DFT results

r2SCAN predicts that Nb5Cr (space group Cmmm) (-2.4% biaxial strain in the (010) plane) has a cell length a of 4.596 Å, a unit-cell edge length b of 13.87 Å, a c of 3.162 Å, a density of 8.511 g/cm3, a mean nearest-neighbor separation of 2.738 Å and a minimum first-shell coordination distance d_min of Cr of 2.685 Å.
PBEsol predicts that In2Pd4YCa (space group P-6m2) has a bulk resistivity at room temperature of 13.4 uOhm cm.
r2SCAN predicts that Ni4PdCo (space group P2/m) has a cell length a of 3.587 Å, a unit-cell edge length b of 3.592 Å, a c of 5.616 Å, a density of 9.687 g/cm3, a mean nearest-neighbor separation of 2.480 Å and an average distance between Pd and its 12 nearest neighbours of 2.551 Å.
r2SCAN gives Nb4TiTaSi4 (space group P4/m) ((001) in-plane biaxial strain of +1%) an electronic density of states near the Fermi level (within about 0.2 eV) of 0.518 states/eV per atom, a total energy per atom referenced to zero strain of 3.851 meV atom⁻¹ and an average in-plane stress (tensile positive) of 3.787 GPa.
PBEsol+D3(BJ) gives Al3Ga2PN4 (space group R3m) an electronic density of states near the Fermi level (within about 0.2 eV) of 0.100 states/eV per atom.
HSE06 predicts that VTa2N3 (space group Ima2) has an electronic density of states near the Fermi level (within about 0.4 eV) of 0.140 states/eV per atom.
Measurements on unstrained SrO (Fm-3m) find a band gap of 5.7 eV. r²SCANh predicts that SrO (space group F-43m) (lattice parameters set to BaO values) has a calculated electronic band gap of 3.15 eV.
AM05 predicts that BeAgAs (space group P63/mmc) has an average volume per atom of 16.1 Å³ per atom.
r²SCAN+rVV10 gives GeCl3 (space group R-3) (remark: doubtful: it includes the strain energy of another functional's geometry) a ΔHf of -1.05 eV/atom.
SevenNet-0 (machine-learned potential) gives 2H-Au (uniaxial strain ∥ [11-20]: +1%) a softest optical mode frequency at q = 0 (negative if unstable) of 34.94 cm⁻¹.
rev-vdW-DF2 gives AlIn3Sb3As (space group Pmm2) (remark: doubtful: it includes the strain energy of another functional's geometry) a ΔHf of -0.13 eV/atom.
PBEsol predicts that SrMg3O4 (space group Cmmm) has a ΔHf of -2.62 eV/atom.